Calculated properties

r²SCAN+rVV10 gives cubic NaSr6BiPo6Te2 (No. 225) an average volume per atom of 38 Å3/atom.
HSE06 hybrid DFT predicts that FeSc3O6 (Pna21) has an average volume per atom of 12 Å3/atom.
r2SCAN meta-GGA predicts that HfSnN2 (R3m) has an average volume per atom of 16 Å3/atom.
r²SCAN+rVV10 gives Cu2Zn3S4 (P-4m2) an average volume per atom of 18 Å3/atom.
HSE06+D3 gives monoclinic Ti8RuCu2Te (No. 12) an average volume per atom of 15 Å3/atom.
r²SCAN+rVV10 predicts that hexagonal Cu2S (No. 178) (no spin) has an average volume per atom of 16 Å3/atom. Measurements on Cu2S (P43212) find a volume of 15.02 Å³/atom (diffraction).
r²SCAN+U+rVV10 gives trigonal Li7MgMn6S7Br7 (No. 143) an average volume per atom of 23 Å3/atom.
r²SCAN+rVV10 gives monoclinic NaBi2SbO6 (No. 14) (no spin) an average volume per atom of 14 Å3/atom.